Crystal  Symmetry  System  Theory  Result  experiment
FeMg3O4  Pm-3m  -  r2SCAN+U  K0 170 GPa  FeMg3O4 (alloy, Fm-3m): bulk modulus = 162 GPa (X-ray diffraction in a diamond anvil cell at 300 K)
ordered K0.5Na0.375Li0.125Si  P2_1/c  -  r2SCAN  K0 19 GPa  -
Ni3Be2Si  P-3m1  -  r2SCAN  net magnetization 0.00 Bohr magnetons per atom  -
Zn2AsI  I-42d  (102) surface  r2SCAN+rVV10  surface formation energy 0.53 J m-2  -